Y3Cu2Zn9 (Immm) / r2SCAN / volume 17.0 Å³/atom
Zr2CS (R3m) / r2SCAN / volume 15.5 Å³/atom [measured: Zr2CS (P63/mmc): volume 15.12 Å³/atom (diffraction)]
Rb2BaUTe4 (#10) / r2SCAN+rVV10 / volume 41.5 Å³/atom
Nd3Ag4Sn4 (#71) / r2SCAN / volume 24.3 Å³/atom
Y (yttrium) (#166) / r2SCAN / volume 33.5 Å³/atom [measured: Y (P63/mmc): volume 33.01 Å³/atom (diffraction)]
Ca4TcN5 (#79) / r2SCAN / volume 13.8 Å³/atom
CoNiAs4 (#10) / r2SCAN / volume 15.8 Å³/atom
Hf4Pt3Au (#6) / r2SCAN / volume 18.9 Å³/atom
SrMgNi4 (#216) / r2SCAN / volume 14.8 Å³/atom
Co2Rh3Ir4 (C2/m) / r2SCAN / volume 13.5 Å³/atom
YAg4In (F-43m) / r2SCAN / volume 20.0 Å³/atom
Mg5ZnIn6 (#71) / r2SCAN / volume 22.2 Å³/atom